{"compound": "SnSi7", "space_group": "Pm", "system": "+1.5% biaxial strain in the (100) plane", "method": "HSE03", "calculated band gap E_g [eV]": 0.37}
{"compound": "ordered SnS1.5Se0.5", "space_group": "P3m1, #156", "system": "applied [11-20]–[1-100] shear of +2.25%", "method": "GW (G0W0 from PBE)", "calculated band gap E_g [eV]": 1.00}
{"compound": "PbSnCl4", "space_group": "P4/nmm, #129", "method": "rVV10", "average electron effective mass [mₑ]": 0.36}
{"compound": "TiCo6Ge3Si3", "space_group": "P3m1, #156", "system": "under biaxial strain of -2% in the (0001) plane", "method": "PBEsol", "V/N [A^3/atom]": 11.6}
{"compound": "Al3P2As", "space_group": "P3m1, #156", "system": "under biaxial strain of +0.8% in the (0001) plane", "method": "revPBE+D3(BJ)", "average electron effective mass [mₑ]": 0.33}
{"compound": "Hf3Ge3N8", "space_group": "P-6, #174", "method": "PET-OMAD-S+D3(BJ) (machine-learned potential)", "minimum optical phonon frequency ω_min at the Γ point (imaginary modes negative) [cm⁻¹]": 49.59}
{"compound": "MnFePtCo", "space_group": "P4mm, #99", "system": "(100) plane strained biaxially by +2.4%, remaining dimensions unchanged", "method": "PET-OMat-S (machine-learned potential)", "total energy per atom referenced to zero strain [meV/atom]": 17.39, "⟨σ_∥⟩ (tension positive) [GPa]": 8.682}
{"compound": "TiTaSi2", "space_group": "R-3m, #166", "method": "r²SCAN", "average DOS within approximately ±0.2 eV of the Fermi level [states/eV per atom]": 0.560, "average band velocity magnitude at E_F [10⁵ m/s]": 4.401}
{"compound": "HfPtSi", "space_group": "Pnma, #62", "system": "under biaxial strain of +0.5% in the (001) plane", "method": "PBEsol", "a-axis length [Å]": 6.563, "b-axis length [Å]": 3.885, "c-axis lattice parameter [Å]": 7.474, "ρ_calc [g/cm3]": 14.00, "average nearest-neighbor distance ⟨d_NN⟩ [Å]": 2.550, "smallest first-neighbour distance of platinum [Å]": 2.462, "lab value": "HfPtSi (Pnma): a = 6.55, b = 3.881, c = 7.505 Å (quoted from experiment, on the paper's own axes)"}
{"compound": "ordered Ga0.75Al0.25P", "space_group": "Amm2, #38", "system": "under biaxial strain of +0.75% in the (001) plane", "method": "PBE0@PBE", "calculated band gap E_g [eV]": 2.76}
{"compound": "ZrPCl", "space_group": "P-4m2, #115", "system": "at 1 gigapascals", "method": "HSE06", "calculated lowest direct band-gap energy E_dir [eV]": 1.600}
{"compound": "alpha-Sr3P2O8", "space_group": "R-3m", "system": "+1% uniaxial strain along [11-20]", "method": "LAK", "V/N [A^3/atom]": 13.0, "lab value": "unstrained Sr3P2O8 (R-3m): volume = 12.76 Å³/atom (diffraction)"}